First-principles data

1. alpha-mercury sulfide: HSE06@PBE calculated lowest direct band-gap energy E_dir 1.982 eV; vs lab value: band gap 2.0 eV
2. GeSi4Sn [P3m1]: r2SCAN meta-GGA calculated band gap 0.35 eV